{"formula": "Pd4Sb(221) slab", "sg": "C2/m", "xc": "r2SCAN", "surface energy σ [J/m²]": 1.1}
{"formula": "Gd2S3-type O3Y2", "xc": "r2SCAN", "bulk modulus K [GPa]": 156, "expt.": "O3Y2 (Ia-3): bulk modulus 146 GPa (powder, equation of state)"}
{"formula": "La3NdSi4O5N6", "sg": "P213", "xc": "r2SCAN", "remark": "4f moments left out", "net magnetic moment μ [μB per atom]": 0.0}
{"formula": "CrV3O9", "sg": "C2/c", "xc": "r2SCAN", "computed E_gap [eV]": 1.5}
{"formula": "Zn2GaF7", "sg": "P-1", "xc": "r2SCAN", "ρ [g/cc]": 4.88, "cohesive energy (E_coh) [eV/atom]": 3.89}
{"formula": "ScHf9N12", "sg": "C2/m", "xc": "r2SCAN", "net magnetic moment μ [μB per atom]": 0.0}
{"formula": "O33Ta13", "sg": "C2", "xc": "HSE06", "computed minimum direct band gap [eV]": 2.27}
{"formula": "Al8GaN9", "sg": "P3m1", "xc": "r2SCAN", "mean atomic volume [Å³/atom]": 11}
{"formula": "NaSbTe2", "sg": "R-3m", "xc": "r2SCAN+rVV10", "ΔHf [eV/atom]": -0.5}
{"formula": "Ga5Ru4Ti(100) slab", "sg": "Cmmm", "xc": "r2SCAN", "surface energy σ [J/m²]": 1.1}
{"formula": "AlZr3", "sg": "I4/mmm", "xc": "r2SCAN", "mean atomic volume [Å³/atom]": 21, "expt.": "AlZr3 (Pm-3m): volume 21.18 Å³/atom (diffraction)"}
{"formula": "hexagonal YGaO3", "sg": "P63cm", "case": "(11-20) surface", "xc": "r2SCAN+rVV10", "surface energy σ [J/m²]": 1.1}
{"formula": "I3SbSr3(411) slab", "sg": "I4132", "xc": "r2SCAN", "surface energy σ [J/m²]": 0.3}
{"formula": "LiSrAs", "sg": "P-6m2", "xc": "r2SCAN", "r2SCAN-calculated ε_inf": 7.57}
{"formula": "zinc-blende GeSn", "xc": "r2SCAN+rVV10", "shear modulus of elasticity [GPa]": 36, "Young's modulus [GPa]": 90}
{"formula": "InSe5Y3", "sg": "P21/m", "xc": "HSE06", "computed E_gap [eV]": 1.4}
{"formula": "Cs2PtSTe2", "sg": "P1", "xc": "r2SCAN+rVV10", "net magnetic moment μ [μB per atom]": 0.0}
{"formula": "Os2Al3", "sg": "I4/mmm", "xc": "r2SCAN", "ρ [g/cc]": 11.21, "energy relative to competing phases [meV per atom]": 12, "cohesive energy (E_coh) [eV/atom]": 5.96, "DOS(EF) [per eV per atom]": 0.29}
{"formula": "α-YSF", "sg": "P4/nmm", "xc": "r2SCAN", "r2SCAN-calculated ε_inf": 5.34}
{"formula": "MgO3Sn", "sg": "R3c", "xc": "r2SCAN", "shear modulus of elasticity [GPa]": 99, "Young's modulus [GPa]": 250}
{"formula": "As2OSc4", "sg": "I4/mmm", "xc": "r2SCAN", "ΔHf [eV/atom]": -1.7}
{"formula": "Er6I10Pt", "sg": "P-1", "xc": "the study of doping limits (r2SCAN+rVV10, against HSE06's band edges)", "p-type pinning level E_pin − E_VBM [eV]": -0.54}
{"formula": "C11Hf6Sc6Ti4", "sg": "R-3m", "case": "oxygen dissolved at low concentration", "xc": "r2SCAN", "C-site substitutional solution enthalpy of O [eV]": -6.97, "C-site substitutional solution enthalpy of O at solute saturation [eV]": -0.12, "O_C defect relaxation volume ΔV_rel [Å3]": -4.9}
{"formula": "Na3Sr2TaO6", "sg": "Fddd", "xc": "r2SCAN", "shear modulus of elasticity [GPa]": 53, "Young's modulus [GPa]": 133}